DFT results

RbO2Cl (Cmcm) (-1% isotropic strain within the (001) plane) was studied in r2SCAN (remark: without LO-TO splitting), where its top zone-centre optical mode equals 829 cm^-1.
ScY2Ga2N5 (R3m) was studied in HSE06, where its calculated smallest direct gap equals 2.466 eV.
Within HSE06, NiIn2 (P4/mmm) is found to have a bulk modulus B_0 of 89 GPa.
HfSnPtS6 (P3m1) was studied in optB88-vdW, where its heat of formation equals -0.97 eV per atom.
Within AM05, In3BN2P2 (P3m1) is found to have an atomic volume of 16.8 Å³/atom.
33R-SiC (R3m) (+1.5% biaxial strain in the (0001) plane) was studied in r2SCAN (remark: without LO-TO splitting), where its top zone-centre optical mode equals 953 cm^-1. In the lab, unstrained SiC (3C (zinc blende), F-43m) shows a highest zone-centre phonon of 797.5 cm⁻¹ (292 K, FTIR reflectance).
Cs2PtI2Br2 (Pmm2) was studied in TM, where its heat of formation equals -1.22 eV per atom.
Within mBEEF, HfGeO4 (I-4m2) is found to have a calculated smallest direct gap of 4.131 eV.
Within WC, 9R-BaRuO3 (R-3m) (+1.6% uniaxial strain along [0001]) is found to have a DOS within ~0.4 eV of E_F of 0.595 states/eV per atom.
ordered Nb2Te0.5S0.5 (Imma) was studied in r²SCAN+D3(BJ), where its calculated band gap equals 0.00 eV.
BaCaTiSe4 (P4/nbm) was studied in SevenNet-0 (machine-learned potential) (remark: without LO-TO splitting), where its top zone-centre optical mode equals 324 cm^-1.
MgLa3N (Pm-3m) was studied in MACE-MPA-0 (machine-learned potential), where its heat of formation equals -0.62 eV per atom.
hcp metallic silver was studied in EAM (force field), where its atomic volume equals 17.2 Å³/atom. When Ag (P63/mmc) is measured, the volume is 17.81 Å³/atom (diffraction).
Within PET-OMat-S (machine-learned potential), Zn5SeTe4 (R3m) is found to have a heat of formation of -0.51 eV per atom.
Ti4ZnCoN2 (Amm2) ((010) biaxial strain, ε_∥ = +2.4%, ε_⊥ = 0) was studied in r2SCAN (remark: without LO-TO splitting), where its top zone-centre optical mode equals 596 cm^-1.
Within PBEsol, LaNi2SbAs (Cmcm) (remark: without LO-TO splitting) is found to have a top zone-centre optical mode of 265 cm^-1.